First-principles data

- alpha-molybdenum diboride(11-20), film 13.6 angstroms in thickness: rev-vdW-DF2 DOS within ~0.2 eV of E_F 0.533 states/eV per atom
- Cd2SSe [P1, No. 1], phosphorus-for-sulfur substitution (PS) (site 1 of 3), 1-in-6 replacement: HSE06+D3(BJ) theoretical largest energy gap near the Fermi level 1.570 eV, theoretical HOMO-LUMO gap 0.000 eV
- Pt2GeSi [P21/m, No. 11]: DFT-LDA (remark: doubtful: it includes the strain energy of another functional's geometry) heat of formation -0.61 eV/atom
- Ni2PdCo2(110) [I4mm, No. 107], film 7.1 angstroms in thickness: vdW-DF-cx E_vac − E_F 4.75 eV
- MoRu(11-20) [R-3m, No. 166], film 9.7 angstroms in thickness: DFT (PBE) avg. NN distance r_NN 2.617 Å, vertical distance between the film's topmost and bottommost nuclei 7.972 Å, minimum interatomic distance 2.562 Å
- SrCa [P4/mmm]: DFT (PBEsol) (remark: doubtful: it includes the strain energy of another functional's geometry) heat of formation 0.02 eV/atom
- Sc3La [Pm-3m, No. 221]: DFT (PBEsol) average volume per atom 26.2 A^3/atom
- wurtzite indium arsenide, oxygen-for-arsenic substitution (OAs), -2% (0001) epitaxial strain, dopant fraction 1/18: HSEsol theoretical largest energy gap near the Fermi level 0.278 eV, theoretical HOMO-LUMO gap 0.000 eV, total magnetic moment per cell 1 μB, highest spin moment of any atom 0.041 μB; vs measured: InAs (wurtzite, P63mc): band gap = 0.44 eV (nanostructure, 300 K, polarized photocurrent spectroscopy)
- MnB2 [P6/mmm], neutral B vacancy, 24-atom cell: DFT (PBE) DOS within ~0.4 eV of E_F 0.313 states/eV per atom, total magnetic moment per cell 0.001 μB, highest spin moment of any atom 2.055 μB
- CuPt-ordered In2PAs(11-20) [R3m, No. 160], film 6.3 angstroms in thickness: DFT (PBE) (remark: doubtful: it includes the strain energy of another functional's geometry) surface energy 0.54 J/m2
- NbTaAsP(100) [Imm2, No. 44], film 8.4 angstroms in thickness: DFT (PBEsol) E_vac − E_F 4.79 eV
- GeBiSbTe4 [R3m, No. 160]: hybrid DFT (HSE06) theoretical direct band gap 0.820 eV; vs measured: GeBiSbTe4 (trigonal, R-3m): band gap = 0.2 eV
- Ru3OsB8 [Amm2, No. 38], manganese-for-ruthenium substitution (MnRu) (site 2 of 2), 1-in-9 replacement: DFT-LDA DOS within ~0.4 eV of E_F 0.225 states/eV per atom
- Zn3HgS4 [P-4m2, No. 115], antimony-for-mercury substitution (SbHg), 1 in every 4, with +1.2% equibiaxial strain parallel to (001) in the ordered crystal's frame: DFT (r2SCAN) total magnetic moment per cell 0.926 μB, highest spin moment of any atom 0.232 μB
- WGeSi(100) [I4mm, No. 107], film 8.1 angstroms in thickness: DFT (PBE) E_vac − E_F 4.83 eV
- Ti3Al [P63/mmc], Mg substituting for Ti, under -2.25% of biaxial strain in the (0001) plane, 1 in 18: DFT-LDA (remark: doubtful: it includes the strain energy of another functional's geometry) substitution energy 1.00 eV
- In3GaO6 [R3]: HSE06@PBE (remark: doubtful: the step to a band edge, which was taken from another method's bands, may not hold here) theoretical largest energy gap near the Fermi level 2.902 eV, theoretical HOMO-LUMO gap 2.902 eV
- ilmenite CdTiO3 [R-3], (10-11) surface, 8.7 Å film: DFT (r2SCAN) electron affinity χ 3.29 eV
- Co3Ge2(11-20) [P-6m2, No. 187], film 7.9 angstroms in thickness: MACE-MPA-0 (machine-learned potential) surface energy 1.45 J/m2
- Ge3Si2C [P3m1], (11-20) surface, 3.7 Å film: PBE+D3(BJ) (remark: doubtful: it includes the strain energy of another functional's geometry) surface energy 0.87 J/m2
- Sn4As3 [R-3m], (10-11) surface, 10.7 Å film: DFT (PBE) avg. NN distance r_NN 2.766 Å, vertical distance between the film's topmost and bottommost nuclei 10.03 Å, minimum interatomic distance 2.721 Å
- In2AlScO6 [Cm, No. 8]: DFT (PBEsol) (remark: doubtful: the cell and its end members may not have kept one structure) mixing energy relative to ScAl3O6 and ScIn3O6 in the Cm structure 50.44 meV per atom
- CdPbSSe(11-20) [P3m1, No. 156], film 4.1 angstroms in thickness: HSE06@PBE theoretical E_gap 1.43 eV
- AlGa3In2As6 [C2, No. 5]: PET-MAD-S 1.6+D3(BJ) (machine-learned potential) heat of formation -0.43 eV/atom